Computed values

According to r2SCAN+rVV10, W$_2$LaTlO$_8$ [No. 15] has a shear modulus of 41 GPa and a Young's modulus of 108 GPa.

According to AMSET without the carriers' screening of phonons (r2SCAN's bands fitted to HSE06's, with spin-orbit coupling), Mg3BiN [P63/mmc] (temperature: 600, bands: hse06, carriers: holes, doping: 19) has a mobility of holes at 600 K by AMSET of 53 cm²/(V s), a mobility of holes at 600 K by AMSET along the second-best axis of 43 cm²/(V s), a share of polar phonons in the pure crystal's scattering of holes at 600 K of 99 %, a rate at which polar phonons scatter holes in the pure crystal at 600 K of 84.8 per ps, a mobility with 10¹⁹ holes per cm³ at 600 K by AMSET of 42 cm²/(V s) and a conductivity with 10¹⁹ holes per cm³ at 600 K by AMSET of 68 S/cm.

At the r2SCAN+rVV10 level, CdSb$_2$ [No. 33] shows a net moment of 0.0 μB/atom.

According to DFT-r2SCAN, cubic CaF$_2$ has a density of 3.22 g/cm³, an energy above competing phases of -1359 meV/atom and a cohesive energy of 5.53 eV/atom. Experimentally, CaF2 (Fm-3m) has a density of 3.2 g/cm³ (fluorite, colorless) and a cohesive energy of 1549 kJ/mol (atomization energy of the solid, per formula unit).

According to DFT-r2SCAN, Ni$_2$SiAs [No. 31] has a net moment of 0.0 μB/atom.

According to DFT-HSE06, MgGa2N2 [R-3m] has a calculated band gap of 2.4 eV.

At the r2SCAN, Reuss's bound at 300 K level, CaZrB$_2$O$_6$ [No. 148] shows a Reuss bulk modulus at 300 K by r2SCAN of 111.0 GPa.

According to r2SCAN+rVV10, HfAl$_2$S$_4$ [No. 156] has a bulk modulus of 36 GPa.

At the DFT-r2SCAN level, B4 MgO shows a bulk modulus of 121 GPa. When MgO (Fm-3m) is measured, the bulk modulus is 164 GPa.

At the DFT-HSE06 level, AlIn$_2$Cu$_3$O$_6$ [No. 12] shows a calculated least direct gap of 2.18 eV and a calculated band gap with spin-orbit coupling of 2.11 eV.

At the DFT-r2SCAN level, BeSiN$_2$ [No. 115] shows an energy of formation of -1.4 eV/atom.

At the DFT-PBEsol level, AgRh$_2$HfMg$_2$ [No. 123] shows a shear modulus of 49 GPa and a Young's modulus of 129 GPa.